Computed values

## beta-V2O5 in P21/m
PET-MAD-S 1.6+D3(BJ) (machine-learned potential) results
remark: without LO-TO splitting
highest-frequency Γ mode without LO–TO splitting: 1057 1/cm
experimental value: highest zone-centre phonon 1017 cm⁻¹ (powder, Raman spectroscopy)

## Li2ZrP2 in P-3m1
HSE06 hybrid DFT results
minimum optical phonon frequency ω_min at the Γ point (imaginary modes negative): 161.4 1/cm

## Zn5AgSi in P4/mmm
r2SCAN+SOC results
mean atomic volume: 16 Å³/atom

## YInCu2O4 in R-3m, 1 + 1 superlattice
PET-OMat-S (machine-learned potential) results
elastic stiffness c44: 40.43 GPa
ν (Hill average): 0.298
polycrystalline longitudinal elastic wave velocity vl: 5.902 km/s
transverse elastic wave velocity in the polycrystal: 3.168 km/s
θD from the mean sound velocity: 427.5 K

## beta-yttrium disilicate in C2/m, -2% biaxial strain in the (001) plane
DFT (PBEsol) results
remark: without LO-TO splitting
highest-frequency Γ mode without LO–TO splitting: 1086 1/cm

## Ta2CoRu5 in I4/mmm, at 6 GPa
DFT (PBEsol) results
computed Eg: 0.0 eV

## Mn3Al2Sn in P-3m1
DFT-LDA results
formation energy from the elements: 0.0 eV atom⁻¹

## Ba2ZrTiS6 in Fm-3m
DFT (PBEsol) results
B0: 80 GPa

## Rb2PbZnF6 in Fm-3m
PBEsol+D3 results
mean atomic volume: 17 Å³/atom

## AgSbSe3 in Cmcm
PET-OMat-S (machine-learned potential) results
minimum optical phonon frequency ω_min at the Γ point (imaginary modes negative): -55.84 1/cm

## Nb2V3Al in R-3m
r2SCAN+SOC results
mean atomic volume: 15 Å³/atom

## MgHg2Zn5S8 in P3m1
r2SCAN meta-GGA results
electron effective mass: 0.19 m_0

## cubic CaHfF6
r2SCAN meta-GGA results
remark: doubtful: two programs disagree under PBEsol; without LO-TO splitting
highest-frequency Γ mode without LO–TO splitting: 641 1/cm

## GaAl3N2As2 in P3m1
DFT-LDA results
DOS near EF (about ±0.2 eV): 0.133 states/eV per atom

## thallium bismuth sulfide in R3m, on the lattice of TlBiSe2
HSE06 hybrid DFT results
minimum optical phonon frequency ω_min at the Γ point (imaginary modes negative): 20.10 1/cm

## Y3LuAg2O4 in Amm2
r2SCAN meta-GGA results
density: 6.703 g/cc
mean distance to the closest neighbouring atom: 2.425 angstrom
unit cell dimension a: 5.493 angstrom
b: 5.494 angstrom
lattice parameter c: 11.84 angstrom
average bond length from Y to its 4 closest atoms: 2.230 angstrom

## ScRh2Ni in P4/mmm
r2SCAN meta-GGA results
formation energy from the elements: -0.6 eV atom⁻¹

## Sc3CoAl3Ga2 in P-62m
GAM results
formation energy from the elements: -0.5 eV atom⁻¹

## KAgCdS2 in P2/c
DFT (PBEsol) results
transverse elastic wave velocity in the polycrystal: 1.445 km/s
θD from the mean sound velocity: 163.6 K

## Si3Sb4 in Fd-3m
PET-MAD-S 1.6 (machine-learned potential) results
B0: 59 GPa

## NaLuPo2 in R-3m, +0.8% uniaxial strain along [11-20]
vdW-DF-C09 results
mean atomic volume: 32 Å³/atom

## InAl2P3 in I-4m2, at 4 GPa
r2SCAN meta-GGA results
minimum optical phonon frequency ω_min at the Γ point (imaginary modes negative): 87.28 1/cm
direction-averaged lattice contribution to the thermal conductivity at 300 K: 35.74 W/(m·K)
phonon thermal conductivity perpendicular to the c-axis at 300 K: 42.05 W/(m·K)
mean κ_lat of the monoisotopic crystal at T = 300 K: 35.83 W/(m·K)

## Zr3MoW2Si3 in Amm2
PET-OMat-S (machine-learned potential) results
minimum optical phonon frequency ω_min at the Γ point (imaginary modes negative): 118.0 1/cm

## SrCa2NSb in P4/mmm
mBEEF results
computed smallest direct gap: 0.694 eV